Ba2CrTcO6 (P63mc, hexagonal) / r2SCAN+U / density 6.43 g/cm³ / energy above competing phases 7 meV/atom / states at Fermi level 0.42 per eV per atom
(NH4)2CsCr(O2)4 (I-42m) / DFT-r2SCAN (remark: the magnetic order is undecided) / largest atomic moment 1.06 μB / magnetisation 0.06 T / lead of parallel spins over the best other order 0.0 meV per magnetic atom
BiCuSCl2 (Cmcm, orthorhombic) / HSEsol / magnetic moment 0.00 μB/atom
cobalt monosulfide (CoS) (F-43m, cubic) / r2SCANh / volume 18.7 Å³/atom [observed: CoS (P63/mmc): volume = 12.66 Å³/atom (diffraction)]